DFT results

Calculations on L21 DyAu2In with GGA-PBE yield a volume of 21.4 Å³/atom. When it is measured, the volume is 20.40 Å³/atom (diffraction).